At the r2SCAN, from the optical spectrum level, Y₃Ge₅ [Fdd2, no. 43] shows a plasma energy of the free electrons of 2.66 eV.
According to r2SCAN's bands fitted to HSE06's (with spin-orbit coupling), SbSiTe₃ [R3̄, no. 148] has a band gap of the bands used, in HSE06 with spin-orbit coupling of 0.66 eV.
At the HSE06 level, CdClF [R3̄m, no. 166] shows a computed least direct gap of 4.60 eV.
At the r²SCAN level, SrCu2Sb2 [P4/nmm] shows a width of the hyperbolic range of photon energy of 0.54 eV, a chroma C* of 11, a lightness L* of 68.9, a redness a* of -3, a yellowness b* of -10 and a least plasma energy over polarisations of 2.50 eV.
According to r2SCANh, Sr3W2O9 [C2/c] has a static dielectric constant of 44.
At the r2SCAN+rVV10 level, a (211)-oriented surface of Li₃YIn₄ [Im3̄m, no. 229] shows a surface energy of 0.9 J/m².
According to r2SCAN, harmonic, Y₃ZnN [Pm3̄m, no. 221] has a lowest optical phonon at Γ (negative if imaginary) by r2SCAN of 97 cm⁻¹, a highest phonon at Γ without the LO shift by r2SCAN of 382 cm⁻¹, a lowest phonon among the waves that double the cell (negative if imaginary) by r2SCAN of -76 cm⁻¹, a most imaginary phonon (negative, or 0 if there is none) by r2SCAN of -76 cm⁻¹ and a top of the phonon spectrum by r2SCAN of 468 cm⁻¹.
At the perturbation theory (r2SCAN) level, Cu₂ZnGeTeS₃ [Cm, no. 8] shows an electronic permittivity, as AMSET was given it of 9.7.
According to r²SCAN, beta-Ta [P4₂/mnm, no. 136] has a magnetic moment of 0.0 μB per atom.
At the G0W0 from r2SCAN, with spin-orbit coupling where it matters, at 300 K level, RbTiTaO₅ [Pnma, no. 62] shows a density-of-states mass of the holes by G0W0 of 18.38 mₑ.
At the r²SCAN level, Fe₆Si₂B [P6̄2m, no. 189] shows a density of 6.94 g/cm³, an energy above competing phases of -21 meV/atom, a cohesive energy of 5.10 eV/atom and a states at Fermi level of 0.36 per eV per atom.
According to r²SCAN, NdCdAsO [P4/nmm, no. 129] has a formation energy of -1.9 eV per atom.
At the Boltzmann equation in r2SCAN, with Os's mass set to 101.1 level, OsSn [P213] (temperature: 300, mass of: Os, mass: 101.1) shows a mean lattice thermal conductivity at 300 K by the Boltzmann equation in r2SCAN, with one element's mass changed of 4.43 W/(m K), a lattice thermal conductivity in its best direction at 300 K by the Boltzmann equation in r2SCAN, with one element's mass changed of 4.43 W/(m K), a lattice thermal conductivity in its worst direction at 300 K by the Boltzmann equation in r2SCAN, with one element's mass changed of 4.43 W/(m K), a ratio of the best direction's lattice thermal conductivity to the worst's at 300 K by the Boltzmann equation in r2SCAN, with one element's mass changed of 1.00, a mean lattice thermal conductivity with one isotope of each element at 300 K by the Boltzmann equation in r2SCAN, with one element's mass changed of 4.48 W/(m K) and a mean width of the phonons, as a share of their frequency, at 300 K by the Boltzmann equation in r2SCAN, with one element's mass changed of 1.20 %.
According to r2SCAN+rVV10, MgCd₂ZnTe₄ [I4̄, no. 82] has a lattice thermal conductivity along a at 300 K by the Boltzmann equation in r2SCAN of 4.73 W/(m K), a lattice thermal conductivity along b at 300 K by the Boltzmann equation in r2SCAN of 4.73 W/(m K), a lattice thermal conductivity along c at 300 K by the Boltzmann equation in r2SCAN of 4.38 W/(m K), a free path beyond which half of the heat is carried at 300 K by the Boltzmann equation in r2SCAN of 202.8 nm, a mean lattice thermal conductivity with one isotope of each element at 300 K by the Boltzmann equation in r2SCAN of 4.68 W/(m K) and a share of the heat-carrying phonons' scattering that is by four-phonon collisions at 300 K by the Boltzmann equation in r2SCAN of 22.0 %.
According to r²SCAN, Ba4ZrN4 [P-1] has a formation energy of -1.0 eV per atom.
According to HSE06, LaLuO3 [Pnma] has a lattice thermal conductivity in its best direction at 300 K by the Boltzmann equation in HSE06 of 2.43 W/(m K).
According to the Boltzmann equation for a metal (on r2SCAN's electron-phonon coupling, with PBEsol's spin-orbit correction), BaZr₄Te₈ [P3̄m1, no. 164] (spin-orbit: if heavy) has a phonon-limited resistivity at 300 K in r2SCAN, with any correction for spin-orbit coupling of 128.80 μΩ cm, a phonon-limited resistivity at 300 K along the best direction of 86.45 μΩ cm, a ratio of the highest to the lowest resistivity by direction of 73.53, a mean free path of electrons at 300 K in r2SCAN, with any correction for spin-orbit coupling of 3.3 nm, a Drude lifetime of the electrons at 300 K in r2SCAN, with any correction for spin-orbit coupling of 6.2 fs and a resistivity at 300 K of a square wire 8 nm wide in r2SCAN, with any correction for spin-orbit coupling of 106.6 μΩ cm.
According to Meep, on r2SCAN, MnIr2Al4 [R-3m] (gap: HSE06) has a mask's difference in best focus between two pitches of 5.6 nm and a contrast of the mask's dense lines of 97.9 %.
At the HSE06 level, Ca₃CdO₄ [Pmmn, no. 59] shows a lattice thermal conductivity along a at 300 K by the Boltzmann equation in HSE06 of 23.53 W/(m K), a lattice thermal conductivity along b at 300 K by the Boltzmann equation in HSE06 of 9.90 W/(m K), a lattice thermal conductivity along c at 300 K by the Boltzmann equation in HSE06 of 8.63 W/(m K), a free path beyond which half of the heat is carried at 300 K by the Boltzmann equation in HSE06 of 131.3 nm, a mean lattice thermal conductivity with one isotope of each element at 300 K by the Boltzmann equation in HSE06 of 14.20 W/(m K) and a share of the heat-carrying phonons' scattering that is by four-phonon collisions at 300 K by the Boltzmann equation in HSE06 of 7.4 %.
According to r2SCAN+rVV10, a (022̄1)-oriented surface of Li₃Sn₄Se₈ [R3̄m, no. 166] has a surface energy of 0.4 J/m².
According to r2SCAN+rVV10, CsAlF₄ [P6̄2m, no. 189] has a density of 4.18 g/cm³, an energy above competing phases of -15 meV/atom and a cohesive energy of 5.03 eV/atom.
At the r2SCAN+DMFT at 600 K with a fixed double counting level, YMn₂B₆ [Immm, no. 71] (remark: with mostly assumed scattering) shows a paramagnet's electronic thermal conductivity at 600 K by DMFT of 15.2 W/(m K).
At the r²SCAN level, KSbO3-type La₃Ir₃O₁₁ shows a volume of 13 Å³ per atom. As measured, it has a volume of 12.60 Å³/atom (diffraction).
At the Boltzmann equation in the hybrid HSE06+D3 level, TiS3 [P21/m] (temperature: 300) shows a mean lattice thermal conductivity at 300 K by the Boltzmann equation in HSE06 of 10.99 W/(m K), a lattice thermal conductivity in its worst direction at 300 K by the Boltzmann equation in HSE06 of 2.34 W/(m K), a ratio of the best direction's lattice thermal conductivity to the worst's at 300 K by the Boltzmann equation in HSE06 of 8.26, a mean width of the phonons, as a share of their frequency, at 300 K by the Boltzmann equation in HSE06 of 1.70 % and a share of the lattice thermal conductivity that is tunnelling between modes at 300 K by the Boltzmann equation in HSE06 of 2.00 %. In experiments on it, the thermal conductivity is 3.7 W/(m K) (polycrystal, 95% dense, 325 K, laser flash diffusivity).